formula, symmetry, functional, result, measured
alpha-caustic soda, -, HSE06, calculated smallest direct gap 4.81 eV, -
tetragonal Li2CuSiO4, "I-42m, No. 121", PBE, calculated smallest direct gap 0.54 eV, -
CsAgO2, Cmcm, HSE06, calculated smallest direct gap 3.06 eV, -
cubic Cs2NaGaBr6, "Fm-3m, No. 225", HSE06, calculated smallest direct gap 2.66 eV, -
cubic perovskite thallium manganese trichloride, "Pm-3m, No. 221", HSE06, calculated smallest direct gap 5.20 eV; D_calc 4.71 g/cc, TlMnCl3 (phase not stated): density = 4.76 g/cm³ (immersion in toluene)
monoclinic germanium monoarsenide, -, HSE06, calculated smallest direct gap 0.74 eV, "band gap = 0.8 eV (monoclinic layered, single crystal, 77 K, scanning tunnelling spectroscopy)"
triclinic BaHB2O4(OH), "P1, No. 1", HSE06, calculated smallest direct gap 7.25 eV, -
K4CdZnS4, I222, HSE06, calculated smallest direct gap 3.53 eV, -